Computed values

| Compound | Space group | System | measured | Method | Remark | Result |
|---|---|---|---|---|---|---|
| TiTaC2 | P4/mmm | at 300 K | - | r2SCAN meta-GGA | metallic, and in good metals electrons carry most of the heat; the lattice part leaves out scattering by electrons, so may be too high | electronic thermal conductivity κe at 300 K estimated using the Wiedemann-Franz law 49 W m-1 K-1; κL 35 W m-1 K-1; lattice thermal conductivity without isotope scattering 36 W m-1 K-1; lattice thermal conductivity at a crystallite size of 100 nm 16 W m-1 K-1; thermal diffusivity α (lattice only) 13 mm²/s; CV per unit volume 2.78 MJ/(m³ K); heat-capacity-weighted anharmonic linewidth-to-frequency ratio in percent 0.62 |
| NiAs-type IrSn | - | 300 K | - | r2SCAN meta-GGA | metallic, and in good metals electrons carry most of the heat; the lattice part leaves out scattering by electrons, so may be too high | electronic thermal conductivity κe at 300 K estimated using the Wiedemann-Franz law 75 W m-1 K-1; lattice thermal conductivity (κl) along [100] 5.2 W m-1 K-1; lattice contribution to the b-axis thermal conductivity 5.2 W m-1 K-1; κL along c 10 W m-1 K-1 |
| Pd2In | Pnma | at 300 K | - | r2SCAN meta-GGA | metallic, and in good metals electrons carry most of the heat; the lattice part leaves out scattering by electrons, so may be too high | electronic thermal conductivity κe at 300 K estimated using the Wiedemann-Franz law 68 W m-1 K-1; κL 1.9 W m-1 K-1; lattice thermal conductivity without isotope scattering 2.0 W m-1 K-1; lattice thermal conductivity at a crystallite size of 100 nm 1.7 W m-1 K-1; thermal diffusivity α (lattice only) 0.80 mm²/s; CV per unit volume 2.43 MJ/(m³ K); heat-capacity-weighted anharmonic linewidth-to-frequency ratio in percent 3.2 |
| A7 P | R-3m | at 300 K | P (Cmce): thermal conductivity 34 W/(m K) (along c, 295 K, time-domain thermoreflectance); P (white (alpha, bcc), I-43m): thermal conductivity 0.00235 W/(cm K) (300 K, recommended value) | r²SCAN+rVV10 | metallic, and in good metals electrons carry most of the heat; the lattice part leaves out scattering by electrons, so may be too high | Wiedemann–Franz estimate of the electron thermal conductivity in r2SCAN at 300 K 19 W m-1 K-1; lattice thermal conductivity (κl) along [100] 32 W m-1 K-1; lattice contribution to the b-axis thermal conductivity 32 W m-1 K-1; κL along c 10 W m-1 K-1 |
| CuAl2-type Ta2Ni | - | 300 K | - | r2SCAN meta-GGA | metallic, and in good metals electrons carry most of the heat; the lattice part leaves out scattering by electrons, so may be too high | electronic thermal conductivity κe at 300 K estimated using the Wiedemann-Franz law 18 W m-1 K-1; lattice thermal conductivity (κl) along [100] 17 W m-1 K-1; lattice contribution to the b-axis thermal conductivity 17 W m-1 K-1; κL along c 24 W m-1 K-1 |
| Co2Al9 | P21/c | at 300 K | - | r2SCAN meta-GGA | metallic, and in good metals electrons carry most of the heat; the lattice part leaves out scattering by electrons, so may be too high | electronic thermal conductivity κe at 300 K estimated using the Wiedemann-Franz law 26 W m-1 K-1; lattice thermal conductivity (κl) along [100] 4.6 W m-1 K-1; lattice contribution to the b-axis thermal conductivity 4.0 W m-1 K-1; κL along c 4.3 W m-1 K-1 |
| L10 MnPd | P4/mmm | at 300 K | - | r2SCAN meta-GGA | metallic, and in good metals electrons carry most of the heat; the lattice part leaves out scattering by electrons, so may be too high | electronic thermal conductivity at 300 K from the Wiedemann–Franz law (PBEsol) 61 W m-1 K-1; κL 13 W m-1 K-1; lattice thermal conductivity without isotope scattering 14 W m-1 K-1; lattice thermal conductivity at a crystallite size of 100 nm 10 W m-1 K-1; thermal diffusivity α (lattice only) 5.0 mm²/s; CV per unit volume 2.67 MJ/(m³ K); heat-capacity-weighted anharmonic linewidth-to-frequency ratio in percent 0.78 |
| Zr3AlN | Cmcm | at 300 K | - | r2SCAN meta-GGA | metallic, and in good metals electrons carry most of the heat; the lattice part leaves out scattering by electrons, so may be too high | electronic thermal conductivity κe at 300 K estimated using the Wiedemann-Franz law 23 W m-1 K-1; lattice thermal conductivity (κl) along [100] 18 W m-1 K-1; lattice contribution to the b-axis thermal conductivity 12 W m-1 K-1; κL along c 17 W m-1 K-1 |
| tetragonal Hf2Ge | I4/mcm | 300 K | - | r2SCAN meta-GGA | metallic, and in good metals electrons carry most of the heat; the lattice part leaves out scattering by electrons, so may be too high | electronic thermal conductivity κe at 300 K estimated using the Wiedemann-Franz law 31 W m-1 K-1; lattice thermal conductivity (κl) along [100] 19 W m-1 K-1; lattice contribution to the b-axis thermal conductivity 19 W m-1 K-1; κL along c 24 W m-1 K-1 |
| D0a NbNi3 | - | 300 K | - | r2SCAN meta-GGA | metallic, and in good metals electrons carry most of the heat; the lattice part leaves out scattering by electrons, so may be too high | electronic thermal conductivity κe at 300 K estimated using the Wiedemann-Franz law 30 W m-1 K-1; lattice thermal conductivity (κl) along [100] 14 W m-1 K-1; lattice contribution to the b-axis thermal conductivity 16 W m-1 K-1; κL along c 13 W m-1 K-1 |
| W2C | Pbcn | at 300 K | W2C (hexagonal): thermal conductivity 30.1 W/(m K) | r2SCAN meta-GGA | metallic, and in good metals electrons carry most of the heat; the lattice part leaves out scattering by electrons, so may be too high | electronic thermal conductivity κe at 300 K estimated using the Wiedemann-Franz law 22 W m-1 K-1; κL 18 W m-1 K-1; lattice thermal conductivity without isotope scattering 20 W m-1 K-1; lattice thermal conductivity at a crystallite size of 100 nm 11 W m-1 K-1; thermal diffusivity α (lattice only) 6.8 mm²/s; CV per unit volume 2.63 MJ/(m³ K); heat-capacity-weighted anharmonic linewidth-to-frequency ratio in percent 0.20 |
| orthorhombic TiCu3 | Pmmn | 300 K | - | r2SCAN meta-GGA | metallic, and in good metals electrons carry most of the heat; the lattice part leaves out scattering by electrons, so may be too high | electronic thermal conductivity κe at 300 K estimated using the Wiedemann-Franz law 26 W m-1 K-1; κL 6.1 W m-1 K-1; lattice thermal conductivity without isotope scattering 6.2 W m-1 K-1; lattice thermal conductivity at a crystallite size of 100 nm 4.8 W m-1 K-1; thermal diffusivity α (lattice only) 2.0 mm²/s; CV per unit volume 3.08 MJ/(m³ K); heat-capacity-weighted anharmonic linewidth-to-frequency ratio in percent 1.5 |
| tetragonal FeSn2 (iron distannide) | I4/mcm | 300 K | - | r2SCAN meta-GGA | metallic, and in good metals electrons carry most of the heat; the lattice part leaves out scattering by electrons, so may be too high | electronic thermal conductivity at 300 K from the Wiedemann–Franz law (PBEsol) 21 W m-1 K-1; κL 5.2 W m-1 K-1; lattice thermal conductivity without isotope scattering 5.3 W m-1 K-1; lattice thermal conductivity at a crystallite size of 100 nm 3.3 W m-1 K-1; thermal diffusivity α (lattice only) 2.5 mm²/s; CV per unit volume 2.08 MJ/(m³ K); heat-capacity-weighted anharmonic linewidth-to-frequency ratio in percent 1.4 |
| Mn5Si3-type Y5Si3 | - | 300 K | - | r2SCAN meta-GGA | metallic, and in good metals electrons carry most of the heat; the lattice part leaves out scattering by electrons, so may be too high | electronic thermal conductivity κe at 300 K estimated using the Wiedemann-Franz law 5.5 W m-1 K-1; lattice thermal conductivity (κl) along [100] 4.3 W m-1 K-1; lattice contribution to the b-axis thermal conductivity 4.3 W m-1 K-1; κL along c 3.3 W m-1 K-1 |
| Ta2GaC MAX phase | P63/mmc | at 300 K | - | r2SCAN meta-GGA | metallic, and in good metals electrons carry most of the heat; the lattice part leaves out scattering by electrons, so may be too high | electronic thermal conductivity κe at 300 K estimated using the Wiedemann-Franz law 38 W m-1 K-1; κL 20 W m-1 K-1; lattice thermal conductivity without isotope scattering 20 W m-1 K-1; lattice thermal conductivity at a crystallite size of 100 nm 12 W m-1 K-1; thermal diffusivity α (lattice only) 8.1 mm²/s; CV per unit volume 2.44 MJ/(m³ K); heat-capacity-weighted anharmonic linewidth-to-frequency ratio in percent 0.58 |
| tetragonal Ta5Ge3 | I4/mcm | 300 K | - | r2SCAN meta-GGA | metallic, and in good metals electrons carry most of the heat; the lattice part leaves out scattering by electrons, so may be too high | electronic thermal conductivity κe at 300 K estimated using the Wiedemann-Franz law 22 W m-1 K-1; lattice thermal conductivity (κl) along [100] 7.4 W m-1 K-1; lattice contribution to the b-axis thermal conductivity 7.4 W m-1 K-1; κL along c 6.6 W m-1 K-1 |
| tetragonal BaNb4O6 | P4/mmm | 300 K | - | r2SCAN meta-GGA | metallic, and in good metals electrons carry most of the heat; the lattice part leaves out scattering by electrons, so may be too high | electronic thermal conductivity κe at 300 K estimated using the Wiedemann-Franz law 29 W m-1 K-1; κL 11 W m-1 K-1; lattice thermal conductivity without isotope scattering 11 W m-1 K-1; lattice thermal conductivity at a crystallite size of 100 nm 7.9 W m-1 K-1; thermal diffusivity α (lattice only) 4.4 mm²/s; CV per unit volume 2.55 MJ/(m³ K); heat-capacity-weighted anharmonic linewidth-to-frequency ratio in percent 0.77 |
| CsCl-type nickel monoaluminide | - | 300 K | thermal conductivity 76 W/(m K) (B2, 298 K) | r2SCAN meta-GGA | metallic, and in good metals electrons carry most of the heat; the lattice part leaves out scattering by electrons, so may be too high | electronic thermal conductivity κe at 300 K estimated using the Wiedemann-Franz law 130 W m-1 K-1; κL 19 W m-1 K-1; lattice thermal conductivity without isotope scattering 19 W m-1 K-1; lattice thermal conductivity at a crystallite size of 100 nm 12 W m-1 K-1; thermal diffusivity α (lattice only) 5.9 mm²/s; CV per unit volume 3.13 MJ/(m³ K); heat-capacity-weighted anharmonic linewidth-to-frequency ratio in percent 1.4 |
| Nb4AlC3 | P63/mmc | at 300 K | thermal conductivity 21.2 W/(m K) (ceramic, in the basal plane, highly oriented (textured) sample), thermal conductivity 14.1 W/(m K) (ceramic, along c, highly oriented (textured) sample) | r2SCAN meta-GGA | metallic, and in good metals electrons carry most of the heat; the lattice part leaves out scattering by electrons, so may be too high | electronic thermal conductivity κe at 300 K estimated using the Wiedemann-Franz law 17 W m-1 K-1; lattice thermal conductivity (κl) along [100] 68 W m-1 K-1; lattice contribution to the b-axis thermal conductivity 68 W m-1 K-1; κL along c 19 W m-1 K-1 |
| hexagonal NbS (niobium monosulfide) | P-6m2 | 300 K | - | r2SCAN meta-GGA | metallic, and in good metals electrons carry most of the heat; the lattice part leaves out scattering by electrons, so may be too high | electronic thermal conductivity κe at 300 K estimated using the Wiedemann-Franz law 40 W m-1 K-1; lattice thermal conductivity (κl) along [100] 23 W m-1 K-1; lattice contribution to the b-axis thermal conductivity 23 W m-1 K-1; κL along c 36 W m-1 K-1 |
| monoclinic NiPt3Si4 | P2_1/m | 300 K | - | r2SCAN meta-GGA | metallic, and in good metals electrons carry most of the heat; the lattice part leaves out scattering by electrons, so may be too high | electronic thermal conductivity κe at 300 K estimated using the Wiedemann-Franz law 32 W m-1 K-1; lattice thermal conductivity (κl) along [100] 4.2 W m-1 K-1; lattice contribution to the b-axis thermal conductivity 5.1 W m-1 K-1; κL along c 3.7 W m-1 K-1 |
| MoPt2-type VPt2 | Immm | at 300 K | - | r2SCAN meta-GGA | metallic, and in good metals electrons carry most of the heat; the lattice part leaves out scattering by electrons, so may be too high | electronic thermal conductivity at 300 K from the Wiedemann–Franz law (PBEsol) 55 W m-1 K-1; lattice thermal conductivity (κl) along [100] 14 W m-1 K-1; lattice contribution to the b-axis thermal conductivity 7.5 W m-1 K-1; κL along c 6.1 W m-1 K-1 |
| TaPd2 | Immm | at 300 K | - | r2SCAN meta-GGA | metallic, and in good metals electrons carry most of the heat; the lattice part leaves out scattering by electrons, so may be too high | electronic thermal conductivity κe at 300 K estimated using the Wiedemann-Franz law 47 W m-1 K-1; κL 11 W m-1 K-1; lattice thermal conductivity without isotope scattering 11 W m-1 K-1; lattice thermal conductivity at a crystallite size of 100 nm 8.2 W m-1 K-1; thermal diffusivity α (lattice only) 4.2 mm²/s; CV per unit volume 2.56 MJ/(m³ K); heat-capacity-weighted anharmonic linewidth-to-frequency ratio in percent 0.89 |
| hexagonal WRu7 | P-6m2 | 300 K | - | r2SCAN meta-GGA | metallic, and in good metals electrons carry most of the heat; the lattice part leaves out scattering by electrons, so may be too high | electronic thermal conductivity κe at 300 K estimated using the Wiedemann-Franz law 51 W m-1 K-1; lattice thermal conductivity (κl) along [100] 18 W m-1 K-1; lattice contribution to the b-axis thermal conductivity 18 W m-1 K-1; κL along c 21 W m-1 K-1 |
| tetragonal VAu4 | I4/m | 300 K | - | r2SCAN meta-GGA | metallic, and in good metals electrons carry most of the heat; the lattice part leaves out scattering by electrons, so may be too high | electronic thermal conductivity at 300 K from the Wiedemann–Franz law (PBEsol) 15 W m-1 K-1; lattice thermal conductivity (κl) along [100] 2.1 W m-1 K-1; lattice contribution to the b-axis thermal conductivity 2.1 W m-1 K-1; κL along c 2.4 W m-1 K-1 |
| hcp Re | P63/mmc | at 300 K | thermal conductivity 47.6 W/(m K) | r2SCAN meta-GGA | metallic, and in good metals electrons carry most of the heat; the lattice part leaves out scattering by electrons, so may be too high | electronic thermal conductivity κe at 300 K estimated using the Wiedemann-Franz law 49 W m-1 K-1; κL 55 W m-1 K-1; lattice thermal conductivity without isotope scattering 57 W m-1 K-1; lattice thermal conductivity at a crystallite size of 100 nm 30 W m-1 K-1; thermal diffusivity α (lattice only) 20 mm²/s; CV per unit volume 2.71 MJ/(m³ K); heat-capacity-weighted anharmonic linewidth-to-frequency ratio in percent 0.30 |
| Heusler Co2MnSi | Fm-3m | at 300 K | thermal conductivity 79 W/(m K) (300 K, total) | r2SCAN meta-GGA | metallic, and in good metals electrons carry most of the heat; the lattice part leaves out scattering by electrons, so may be too high | electronic thermal conductivity at 300 K from the Wiedemann–Franz law (PBEsol) 67 W m-1 K-1; κL 32 W m-1 K-1; lattice thermal conductivity without isotope scattering 32 W m-1 K-1; lattice thermal conductivity at a crystallite size of 100 nm 22 W m-1 K-1; thermal diffusivity α (lattice only) 9.5 mm²/s; CV per unit volume 3.32 MJ/(m³ K); heat-capacity-weighted anharmonic linewidth-to-frequency ratio in percent 0.35 |
| trigonal HfAl4C4 | P-3m1 | 300 K | - | r2SCAN meta-GGA | metallic, and in good metals electrons carry most of the heat; the lattice part leaves out scattering by electrons, so may be too high | electronic thermal conductivity κe at 300 K estimated using the Wiedemann-Franz law 6.7 W m-1 K-1; κL 17 W m-1 K-1; lattice thermal conductivity without isotope scattering 17 W m-1 K-1; lattice thermal conductivity at a crystallite size of 100 nm 12 W m-1 K-1; thermal diffusivity α (lattice only) 7.1 mm²/s; CV per unit volume 2.41 MJ/(m³ K); heat-capacity-weighted anharmonic linewidth-to-frequency ratio in percent 0.95 |
| eta′-Cu6Sn5 | - | 300 K | Cu6Sn5 (NiAs type, P63/mmc): thermal conductivity 34.1 W/(m K); Cu6Sn5 (η, P63/mmc): thermal conductivity 34.1 W/(m K) (298 K) | r2SCAN meta-GGA | metallic, and in good metals electrons carry most of the heat; the lattice part leaves out scattering by electrons, so may be too high | electronic thermal conductivity at 300 K from the Wiedemann–Franz law (PBEsol) 65 W m-1 K-1; lattice thermal conductivity (κl) along [100] 1.6 W m-1 K-1; lattice contribution to the b-axis thermal conductivity 1.5 W m-1 K-1; κL along c 1.5 W m-1 K-1 |
| hexagonal Ti (titanium) | P6/mmm | 300 K | Ti (P63/mmc): thermal conductivity 21 W/(m K) (300 K, highest-purity specimen); Ti (hexagonal, P63/mmc): thermal conductivity 21.9 W/(m K) (298 K) | r2SCAN meta-GGA | metallic, and in good metals electrons carry most of the heat; the lattice part leaves out scattering by electrons, so may be too high | electronic thermal conductivity κe at 300 K estimated using the Wiedemann-Franz law 13 W m-1 K-1; lattice thermal conductivity (κl) along [100] 13 W m-1 K-1; lattice contribution to the b-axis thermal conductivity 13 W m-1 K-1; κL along c 32 W m-1 K-1 |
| monoclinic Pt6Si5 | P2_1/m | 300 K | - | r2SCAN meta-GGA | metallic, and in good metals electrons carry most of the heat; the lattice part leaves out scattering by electrons, so may be too high | electronic thermal conductivity at 300 K from the Wiedemann–Franz law (PBEsol) 17 W m-1 K-1; a-axis lattice thermal conductivity of a single 100 nm grain 1.5 W m-1 K-1; lattice contribution to the thermal conductivity along b within one grain of size 100 nm 1.6 W m-1 K-1; κL along c in a single 100 nm grain 1.4 W m-1 K-1 |
| cubic ordered Zr0.125Ti0.875N | Fm-3m | 300 K | - | r2SCAN meta-GGA | metallic, and in good metals electrons carry most of the heat; the lattice part leaves out scattering by electrons, so may be too high | electronic thermal conductivity κe at 300 K estimated using the Wiedemann-Franz law 36 W m-1 K-1; κL 37 W m-1 K-1; lattice thermal conductivity without isotope scattering 42 W m-1 K-1; lattice thermal conductivity at a crystallite size of 100 nm 14 W m-1 K-1; thermal diffusivity α (lattice only) 12 mm²/s; CV per unit volume 3.16 MJ/(m³ K); heat-capacity-weighted anharmonic linewidth-to-frequency ratio in percent 1.3 |